Calculated properties

Compound, Symmetry, System, experiment, Method, Remark, Result
NbPdPtRh, "I-4m2, tetragonal", -, -, DFT-PBEsol, -, bulk modulus 263 GPa
BaTiWO6, P312, -, -, DFT-PBEsol, doubtful, mean electron mass 2.55 m_e
CsRb2LuI6, R3, -, -, DD-RSH-CAM, -, calculated band gap 6.50 eV
IrCuAl2, Fm-3m, -, -, HISS, -, volume 13.2 Å³/atom
BaC₂Fe₂, "I4/mmm, tetragonal", biaxially strained by +3% in the (001) plane, -, DFT-r2SCAN, -, "density of states within about 0.2 eV of the Fermi level 0.488 states/eV per atom; energy relative to the unstrained cell 25.75 meV/atom; mean in-plane stress, positive in tension 9.809 GPa"
CMn₃Zn, "Pm-3m, cubic", "+2.4% (110) biaxial strain, out-of-plane dimension fixed", -, DFT-HSE06, -, lowest optical phonon at the zone centre (negative if imaginary) 122.4 cm⁻¹
CoMg, "P4/mmm, tetragonal", -, CoMg (Fd-3m): volume 15.57 Å³/atom (diffraction), DFT-r2SCAN, -, volume 14.4 Å³/atom
MgCa2F6, P-31m, -, -, DFT-PBEsol, -, calculated smallest direct gap 6.779 eV
Cu2Ga2Se2TeS, C2, -, -, PET-MAD-S 1.6 (machine-learned potential), -, volume 22.3 Å³/atom
CGe₉Sn₂, "P3m1, trigonal", -, -, DFT-r2SCAN, -, density of states within about 0.4 eV of the Fermi level 0.115 states/eV per atom
In4BP2As3, R3m, -, -, PET-OMat-S (machine-learned potential), -, elastic constant C44 27.15 GPa; Poisson's ratio (Hill average) 0.298; Vickers hardness (empirical estimate) 4.076 GPa; longitudinal speed of sound in a polycrystal 4.342 km/s; transverse speed of sound in a polycrystal 2.329 km/s; elastic Debye temperature 263.9 K
BBaF₂InO₃, "P6₃/m, hexagonal", -, -, r2SCAN+D4, doubtful, hole mass (harmonic mean over directions) 2.937 m_e
Ag₂Ba₂Lu₂S₅Se, "Cm, monoclinic", -, -, DFT-PBEsol, doubtful, mean electronic relative permittivity 7.377; long-wavelength refractive index (mean over directions) 2.716
AsIn₄PSb₂, "Cm, monoclinic", sheared by +3.6% between the [010] and [100] axes, -, vdW-DF3-opt2, -, energy relative to the unstrained cell 2.216 meV/atom; shear stress 0.637 GPa
NbTa, "Fd-3m, cubic", -, -, PET-OMat-S (machine-learned potential), -, bulk modulus 175 GPa
Br₆Cd₂Sr, "P-62m, hexagonal", -, -, PET-MAD-S 1.6 (machine-learned potential), -, volume 28.0 Å³/atom